According to GGA-PBEsol, WNi2 (space group P6/mmm) (remark: without LO-TO splitting) has a highest optical phonon frequency at Γ of 329 cm⁻¹. At the PET-OMat-S (machine-learned potential) level, Ti3Co (space group P63/mmc) shows a formation energy per atom of -0.03 eV/atom. At the r²SCAN level, Lu3GaSiGe3O14 (space group C2/m) (remark: doubtful: the cell and its end members may not have kept one structure) shows a mixing enthalpy with respect to R-3m Lu4SiGe3O14 and R-3m Ga4SiGe3O14 of -12.00 meV per atom. At the PET-OMAD-S (machine-learned potential) level, La6MoSe12 (space group R-3) shows an average volume per atom of 28.2 Å^3/atom. According to r²SCAN, In4AlAs3Sb2 (space group R3m) (-1.5% (0001) biaxial strain) has a lattice constant a of 4.318 Å, a c-axis lattice parameter of 54.45 Å, a density of 5.409 g/cm^3, an average nearest-neighbor distance of 2.642 Å, a minimum distance from As to its nearest neighbors of 2.585 Å and a maximum distance from As to its first-shell neighbors of 2.650 Å. According to HSE, Tm2In (space group P63/mmc) (external pressure of 3 GPa) has a calculated band gap of 0.00 eV. According to HSE12s, InAlPSb (space group Pmm2) has a calculated direct gap Eg,dir of 0.931 eV. According to HSE, Ba4BiAsO8 (space group Cmmm) (-1.5% uniaxial deformation along [100]) has a maximum distance from Bi to its first-shell neighbors of 2.310 Å and an average strain perpendicular to the loading direction of 0.479 %. According to GGA-PBEsol, Sr2ZnCd3Sn2Si2 (space group C2) has a density of states within about 0.2 eV of the Fermi energy of 0.286 states/eV per atom. At the SCAN level, LaAuSO2 (space group P21) shows a calculated direct gap Eg,dir of 1.790 eV. At the HSE level, Ru (space group Pm-3n) shows an average volume per atom of 13.6 Å^3/atom. Experimentally, Ru (P63/mmc) has a volume of 13.57 Å³/atom (diffraction). At the MACE-MPA-0 (machine-learned potential) level, Ga4AlP3As2 (space group Imm2) shows a formation energy per atom of -0.44 eV/atom.